Simulation summary

Co1 Cu2 Ni2 (#160), -0.5% (0001) biaxial strain by EAM (force field) => strain energy Es 0.614 meV per atom, direction-averaged in-plane stress σip (positive for tension) -1.773 GPa
MgZn4O5 (P3m1), +0.5% biaxial strain in the (0001) plane by DFT-PBEsol => out-of-plane strain normal to (0001) -0.532 %
tantalum pentoxide (#12), -1% (100) biaxial strain by optB86b-vdW => mh* (harmonic average over directions) 1.276 m_0
ordered Sn₀.₁₂₅Si₀.₈₇₅C (#156), uniaxial strain ∥ [0001]: -3%, transverse dimensions constant by MACE-MPA-0+D3(BJ) (machine-learned potential) => strain energy Es 17.21 meV per atom, axial stress under uniaxial loading (tensile positive) -17.36 GPa
BaGa2HfO6 (I-42m) by DFT-PBE => computed band-gap energy 2.70 eV
Mn3Ni3SbP2 (P-6) by DFT-PBEsol => electronic DOS in a window of about ±0.2 eV centered on the Fermi energy 0.729 states/eV per atom, spin polarisation in the vicinity of the Fermi level -42.28 %, maximum atom-resolved spin moment 2.482 Bohr magnetons
Hf2TiSe6, sheet by r²SCAN+rVV10 => electron affinity 5.36 eV
LuTiCo11 (Imm2) by DFT-PBE => lattice parameter a 4.656 Å, length of lattice vector b 8.293 Å, lattice parameter c 8.278 Å
In1 N4 Sc2 Y1 (#10) by PET-MAD-S 1.6 (machine-learned potential) => cell volume per atom 12.5 Å³ per atom
Ca1 Cr1 F4 (#140), FM ordering by DFT-PBEsol => lattice parameter a 5.418 Å, lattice parameter c 10.50 Å, mass per unit volume 3.623 g/cm3, mean NN distance 2.020 Å [measured: Ca1 Cr1 F4 (KBrF4 type, I4/mcm): a = 5.45, c = 10.62 Å]
In4TeSeS2 (P3m1) by PBE+D3(BJ) => cell volume per atom 29.3 Å³ per atom
Ge1 Si5 (#156), at 4 gigapascals by GW (G0W0 from PBE) => computed direct band gap 1.904 eV
ordered Mg₀.₅Zn₀.₅O (#46), +0.75% strain applied along the [010] axis by DFT-PBEsol => average electron effective mass 0.25 m_0
Ag2 Ga1 Sn1 (#187) by PET-MAD-S 1.6 (machine-learned potential) => cell volume per atom 19.7 Å³ per atom
Al1 Ga1 Mn1 S4, freestanding sheet by SevenNet-0 (machine-learned potential) => formation energy per atom -0.67 eV atom⁻¹
titanium orthosilicate (#3) by rigid-ion Morse (force field) => Hill shear modulus 23.57 GPa, modulus of elasticity (Hill average) 49.52 GPa
tetragonal BaO2 (I4/mmm), +3% uniaxial strain along [110] by DFT-PBE => cell volume per atom 17.2 Å³ per atom [measured: unstrained BaO2 (I4/mmm): volume = 16.33 Å³/atom (diffraction)]
Chevrel-phase Mo₆SnS₈, under biaxial strain of +1.6% in the (101̄0) plane, other dimensions fixed by DFT-PBEsol => strain energy Es 5.854 meV per atom, direction-averaged in-plane stress σip (positive for tension) 3.227 GPa
C2 Si1 Ta1 (#186) by TPSS => electronic DOS in a window of about ±0.2 eV centered on the Fermi energy 0.356 states/eV per atom
Ge2 Hf1 Si2 Ti1 (#22), +1.6% (010) biaxial strain by DFT-PBEsol => electronic DOS in a window of about ±0.2 eV centered on the Fermi energy 0.355 states/eV per atom, strain energy Es 9.537 meV per atom, direction-averaged in-plane stress σip (positive for tension) 5.878 GPa
F4 K1 Na1 Ni1 (#107) by DFT-PBEsol => formation energy per atom -2.28 eV atom⁻¹
Sb2SeTe2, sheet, +0.5% biaxial strain in its plane by DFT-PBE (remark: without LO-TO splitting) => maximum zone-center phonon frequency (no LO-TO splitting) 176 cm-1
C2 N5 Ti7 (#12), ordering with C2/m symmetry, 48% of pairs unlike by DFT-PBE => electronic DOS in a window of about ±0.4 eV centered on the Fermi energy 0.359 states/eV per atom, energy per atom referenced to the C2/m-ordered phase with 52% unlike pairs 3.100 meV per atom
beta-AgI (P63mc) by PET-OMat-S (machine-learned potential) => cell volume per atom 36.4 Å³ per atom [measured: volume = 34.03 Å³/atom (diffraction)]